Calculated properties

Ca2Ge7O16 in #117 by HSE06 → calculated min. direct gap 5.09 eV [measured: optical gap 5.5 eV (powder, diffuse reflectance)]
LiHg2AlTe4 in #31 by HSE06 → calculated min. direct gap 1.58 eV, calculated fundamental gap including spin–orbit effects 1.28 eV
CaThN2 in #166 by HSE06 → calculated min. direct gap 2.24 eV
Sr2Sb2O7 weberite by HSE06 → calculated min. direct gap 3.67 eV, calculated fundamental gap including spin–orbit effects 3.34 eV [measured: optical gap 4.3 eV (from a Tauc plot, at an unstated temperature, by diffuse reflectance, on a powder)]